Relaxed structures from a DFT study of Au on In's site in In2O3 (Ia-3); S6-symmetric In site, neutral

They can include metastable forms, forms that only their symmetry keeps from distorting, and reference structures, such as a clean host or a free molecule. Many lattices were held, and may come from another functional.

A supercell with the defect (1 Au, 31 In and 48 O atoms), relaxed in r2SCAN:
80
Lattice="0 0 -10.1756 0 10.1756 0 10.1756 0 0" pbc="T T T"
In 2.517 2.867 -10.159
In 7.602 2.237 -10.13
O 3.626 1.343 -9.216
O 6.483 3.781 -9.189
O 1.429 6.441 -9.199
O 8.821 8.95 -9.242
O 1.299 9.25 -8.887
O 0.963 3.674 -8.832
O 3.731 4.116 -8.75
O 8.826 6.119 -8.752
O 6.07 6.551 -8.842
O 4.059 8.744 -8.83
O 6.339 0.953 -8.736
O 8.935 1.686 -8.627
In 5.064 2.555 -7.965
In 0.01 7.655 -7.985
In 2.868 0.016 -7.651
In 7.961 0.092 -7.6
In 2.199 5.092 -7.635
In 7.283 5.108 -7.627
In 5.087 7.647 -7.296
In 10.158 2.585 -7.248
O 1.332 0.971 -6.537
O 8.814 4.165 -6.48
O 3.749 6.056 -6.524
O 9.184 8.77 -6.466
O 6.437 9.223 -6.516
O 4.101 1.429 -6.429
O 6.056 3.664 -6.425
O 0.968 6.52 -6.45
O 1.429 3.742 -6.053
O 6.507 6.446 -6.06
O 3.664 8.838 -6.08
O 8.765 1.353 -5.945
In 0 0 -5.088
In 5.088 0 -5.088
In 2.539 2.188 -5.078
In 7.621 2.899 -5.068
In 0 5.088 -5.088
In 5.088 5.088 -5.088
In 2.554 7.276 -5.108
In 7.637 7.987 -5.097
O 1.41 8.823 -4.23
O 6.511 1.337 -4.096
O 3.669 3.729 -4.116
O 8.747 6.434 -4.123
O 4.12 6.512 -3.75
O 3.739 0.952 -3.659
O 0.992 1.406 -3.71
O 9.208 3.655 -3.726
O 6.426 4.119 -3.651
O 1.362 6.01 -3.695
O 6.075 8.746 -3.747
O 8.844 9.205 -3.639
In 5.089 2.528 -2.879
In 0.018 7.591 -2.927
In 2.215 10.083 -2.576
In 2.893 5.067 -2.548
In 7.977 5.083 -2.54
In 7.308 10.159 -2.525
In 10.166 2.521 -2.191
In 5.112 7.621 -2.21
O 1.241 8.49 -1.549
O 1.35 4.057 -1.424
O 6.445 6.06 -1.425
O 3.837 9.222 -1.439
O 8.877 0.925 -1.289
O 6.117 1.432 -1.345
O 4.106 3.624 -1.333
O 9.213 6.502 -1.343
O 8.747 3.734 -0.976
O 3.693 6.394 -0.987
O 6.55 8.832 -0.959
O 1.355 1.225 -0.934
Au 0 0 0
In 5.088 0 0
In 0 5.088 0
In 5.088 5.088 0
In 7.659 7.309 -0.016
In 2.574 7.939 -0.046

A supercell with the defect (1 Au, 63 In and 96 O atoms), relaxed in r2SCAN:
160
Lattice="-10.1756 -10.1756 0 -10.1756 0 -10.1756 0 -10.1756 -10.1756" pbc="T T T"
O -11.534 -11.393 -19.414
O -14.28 -13.817 -19.021
O -16.601 -16.242 -18.929
In -13.056 -15.24 -17.816
In -12.387 -10.074 -17.767
In -15.252 -12.704 -17.475
In -10.19 -7.599 -17.414
O -16.598 -14.294 -16.711
O -13.901 -11.13 -16.692
O -8.833 -9.22 -16.703
O -16.231 -18.922 -16.616
O -14.285 -16.68 -16.614
O -11.142 -11.57 -16.633
O -18.919 -16.613 -16.235
O -13.83 -13.907 -16.244
O -11.579 -8.827 -16.106
In -12.723 -17.463 -15.275
In -15.258 -15.256 -15.273
In -17.801 -13.075 -15.296
In -12.703 -12.366 -15.276
In -7.621 -7.977 -15.266
In -10.16 -10.178 -15.24
O -13.818 -19.016 -14.284
O -16.675 -16.609 -14.301
O -11.598 -13.924 -14.299
O -8.741 -11.524 -14.276
O -13.86 -8.829 -14.28
O -11.144 -16.713 -13.929
O -18.988 -14.327 -13.887
O -16.224 -13.83 -13.932
O -14.273 -11.601 -13.93
O -9.18 -8.738 -13.913
O -11.146 -6.497 -13.892
O -13.914 -16.234 -13.848
O -8.834 -14.307 -13.822
O -11.507 -11.163 -13.829
O -6.419 -9.207 -13.836
In -15.25 -17.807 -13.066
In -10.172 -12.729 -13.052
In -17.452 -15.259 -12.732
In -12.37 -15.272 -12.73
In -13.052 -10.172 -12.723
In -7.971 -10.167 -12.712
In -2.88 -10.195 -12.698
In -12.381 -5.083 -12.705
In -10.196 -17.846 -12.373
In -15.232 -12.722 -12.388
In -5.097 -12.728 -12.374
In -10.166 -7.617 -12.37
O -19.111 -11.869 -11.729
O -8.833 -16.32 -11.604
O -13.9 -14.299 -11.605
O -6.432 -11.151 -11.603
O -16.516 -11.124 -11.612
O -11.51 -9.194 -11.609
O -8.824 -6.031 -11.597
O -11.486 -19.436 -11.459
O -11.127 -13.868 -11.519
O -9.204 -11.597 -11.516
O -4.08 -8.753 -11.528
O -14.275 -8.74 -11.513
O -6.056 -6.53 -11.523
O -11.161 -3.643 -11.519
O -11.618 -16.638 -11.173
O -16.646 -13.942 -11.16
O -6.527 -13.933 -11.148
O -13.796 -11.522 -11.148
O -3.668 -11.517 -11.135
O -8.754 -8.822 -11.145
O -11.589 -6.412 -11.125
In -7.648 -17.501 -10.162
In -10.186 -15.306 -10.172
In -12.709 -13.079 -10.177
In -17.767 -12.401 -10.224
In -7.643 -12.386 -10.173
In -15.238 -10.181 -10.177
In -10.176 -10.176 -10.176
In -5.114 -10.17 -10.174
In -12.709 -7.965 -10.178
In -7.643 -7.272 -10.174
In -5.089 -5.088 -10.176
In -10.167 -5.045 -10.179
In -12.705 -2.85 -10.19
In -2.585 -7.951 -10.128
O -8.763 -13.939 -9.226
O -11.599 -11.53 -9.207
O -16.685 -8.835 -9.216
O -6.557 -8.83 -9.204
O -13.826 -6.418 -9.203
O -3.706 -6.409 -9.191
O -8.735 -3.713 -9.178
O -8.867 -0.915 -8.892
O -9.192 -16.708 -8.832
O -11.528 -14.32 -8.754
O -14.297 -13.821 -8.829
O -16.272 -11.598 -8.824
O -6.078 -11.612 -8.839
O -11.149 -8.754 -8.836
O -9.226 -6.483 -8.833
O -8.843 -11.158 -8.742
O -13.92 -9.2 -8.748
O -3.836 -9.227 -8.739
O -6.452 -6.052 -8.747
O -11.52 -4.031 -8.747
O -1.241 -8.483 -8.622
In -10.186 -12.735 -7.982
In -15.255 -7.624 -7.977
In -5.121 -7.63 -7.963
In -10.157 -2.506 -7.978
In -17.473 -10.157 -7.653
In -7.971 -15.268 -7.646
In -12.382 -10.185 -7.639
In -7.301 -10.179 -7.628
In -7.983 -5.079 -7.621
In -2.901 -5.093 -7.619
In -10.181 -7.623 -7.3
In -5.102 -2.544 -7.285
O -9.207 -13.854 -6.46
O -13.934 -11.145 -6.516
O -8.845 -9.189 -6.523
O -11.518 -6.044 -6.529
O -1.365 -6.025 -6.464
O -6.438 -4.118 -6.503
O -11.172 -11.613 -6.439
O -6.08 -8.751 -6.421
O -4.129 -6.521 -6.419
O -9.209 -3.639 -6.422
O -6.493 -11.522 -6.071
O -11.611 -8.827 -6.075
O -8.754 -6.428 -6.053
O -3.678 -3.742 -6.051
O -6.534 -1.335 -6.067
In -12.732 -12.375 -5.085
In -10.193 -10.174 -5.111
In -5.089 -10.176 -5.088
In -7.649 -7.985 -5.075
In -2.551 -7.276 -5.055
In -10.176 -5.088 -5.088
In -5.095 -5.095 -5.079
In -0.001 -5.088 -5.088
In -7.63 -2.888 -5.076
In -5.089 0 -5.088
O -8.774 -11.525 -4.246
O -6.522 -6.445 -4.107
O -1.434 -3.739 -4.116
O -6.452 -9.222 -3.66
O -9.21 -8.782 -3.718
O -6.067 -3.671 -3.737
O -4.122 -1.429 -3.736
O -11.52 -11.131 -3.648
O -3.755 -6.057 -3.64
In -10.163 -12.753 -2.938
In -5.101 -7.647 -2.877
In -7.966 -10.277 -2.584
In -7.297 -5.111 -2.535
O -3.751 -4.109 -1.422
O -6.073 -6.535 -1.33
O -8.819 -8.959 -0.937
In -5.089 -5.088 0
Au -0.001 0 0

A supercell with the defect (1 Au, 31 In and 48 O atoms), relaxed in HSE06:
80
Lattice="0 0 -10.1514 0 10.1514 0 10.1514 0 0" pbc="T T T"
In 7.584 2.23 -10.103
In 2.51 2.861 -10.133
O 3.617 1.342 -9.193
O 6.465 3.772 -9.165
O 1.422 6.429 -9.177
O 8.806 8.936 -9.228
O 1.286 9.235 -8.873
O 0.961 3.669 -8.81
O 6.054 6.535 -8.82
O 4.043 8.725 -8.81
O 6.321 0.952 -8.716
O 3.72 4.104 -8.73
O 8.801 6.108 -8.734
O 8.909 1.682 -8.6
In 0.007 7.638 -7.97
In 5.051 2.549 -7.946
In 2.86 0.018 -7.635
In 7.941 0.092 -7.581
In 2.19 5.081 -7.617
In 7.262 5.097 -7.608
In 5.072 7.63 -7.279
In 10.13 2.58 -7.229
O 1.328 0.97 -6.52
O 8.789 4.155 -6.462
O 3.737 6.044 -6.507
O 9.159 8.751 -6.454
O 6.421 9.201 -6.5
O 4.087 1.425 -6.414
O 6.041 3.657 -6.41
O 0.965 6.504 -6.437
O 3.655 8.817 -6.069
O 1.421 3.731 -6.04
O 6.488 6.433 -6.047
O 8.743 1.35 -5.93
In 5.074 0 -5.076
In 10.15 0 -5.076
In 2.531 2.182 -5.066
In 7.602 2.893 -5.054
In 5.074 5.076 -5.076
In 10.15 5.076 -5.076
In 2.546 7.258 -5.097
In 7.617 7.969 -5.085
O 1.405 8.801 -4.221
O 6.493 1.334 -4.083
O 3.66 3.719 -4.104
O 8.728 6.42 -4.111
O 3.728 0.951 -3.651
O 0.99 1.4 -3.697
O 9.184 3.647 -3.714
O 1.359 5.996 -3.689
O 4.108 6.495 -3.742
O 6.061 8.726 -3.737
O 6.411 4.108 -3.644
O 8.82 9.181 -3.632
In 5.077 2.521 -2.873
In 0.018 7.571 -2.922
In 2.207 10.059 -2.57
In 2.886 5.054 -2.543
In 7.959 5.07 -2.534
In 7.289 10.133 -2.517
In 10.142 2.513 -2.182
In 5.098 7.602 -2.205
O 1.24 8.47 -1.551
O 1.348 4.043 -1.418
O 6.429 6.047 -1.422
O 3.827 9.199 -1.436
O 8.862 0.916 -1.278
O 6.106 1.427 -1.341
O 4.095 3.616 -1.332
O 9.188 6.482 -1.341
O 8.727 3.722 -0.975
O 3.684 6.379 -0.987
O 6.532 8.809 -0.958
O 1.343 1.215 -0.923
In 5.074 0 0
Au 10.15 0 0
In 5.074 5.076 0
In 10.15 5.076 0
In 7.639 7.29 -0.018
In 2.565 7.921 -0.048

A supercell with the defect (1 Au, 31 In and 48 O atoms), relaxed in PBEsol:
80
Lattice="0 0 -10.1698 0 10.1698 0 10.1698 0 0" pbc="T T T"
In 2.512 2.866 -10.152
In 7.598 2.233 -10.122
O 3.626 1.343 -9.211
O 6.477 3.778 -9.181
O 1.426 6.439 -9.193
O 8.823 8.947 -9.241
O 1.295 9.249 -8.891
O 0.961 3.675 -8.826
O 6.066 6.546 -8.837
O 4.053 8.742 -8.825
O 6.338 0.955 -8.733
O 3.726 4.112 -8.747
O 8.819 6.117 -8.749
O 8.941 1.672 -8.629
In 5.06 2.553 -7.962
In 0.011 7.652 -7.983
In 2.864 0.017 -7.647
In 7.959 0.089 -7.596
In 2.194 5.089 -7.631
In 7.275 5.108 -7.622
In 5.082 7.643 -7.291
In 10.149 2.584 -7.242
O 1.33 0.972 -6.53
O 8.806 4.161 -6.475
O 3.746 6.054 -6.52
O 9.177 8.767 -6.463
O 6.432 9.217 -6.512
O 4.096 1.426 -6.427
O 6.052 3.664 -6.422
O 0.967 6.515 -6.446
O 6.499 6.444 -6.057
O 3.661 8.834 -6.078
O 1.425 3.74 -6.05
O 8.76 1.353 -5.946
In 5.084 0 -5.085
In 10.169 0 -5.085
In 2.536 2.185 -5.076
In 7.615 2.899 -5.065
In 5.084 5.085 -5.085
In 10.169 5.085 -5.085
In 2.552 7.27 -5.105
In 7.631 7.985 -5.094
O 1.407 8.817 -4.224
O 6.506 1.336 -4.092
O 3.668 3.726 -4.113
O 8.742 6.43 -4.12
O 3.735 0.953 -3.658
O 0.99 1.403 -3.707
O 9.2 3.654 -3.724
O 6.421 4.116 -3.65
O 1.361 6.008 -3.694
O 4.115 6.506 -3.748
O 6.071 8.743 -3.743
O 8.837 9.197 -3.64
In 5.085 2.526 -2.879
In 0.018 7.586 -2.928
In 2.208 10.08 -2.573
In 2.892 5.062 -2.548
In 7.973 5.08 -2.539
In 7.303 10.153 -2.523
In 10.156 2.517 -2.186
In 5.107 7.616 -2.207
O 1.225 8.498 -1.541
O 1.347 4.052 -1.421
O 6.44 6.058 -1.423
O 3.829 9.214 -1.437
O 8.872 0.92 -1.279
O 6.114 1.428 -1.344
O 4.101 3.623 -1.333
O 9.206 6.495 -1.344
O 8.741 3.731 -0.977
O 3.69 6.391 -0.989
O 6.54 8.826 -0.959
O 1.343 1.222 -0.929
In 5.084 0 0
Au 10.168 0 0
In 5.084 5.085 0
In 10.169 5.085 0
In 7.655 7.304 -0.018
In 2.569 7.936 -0.048
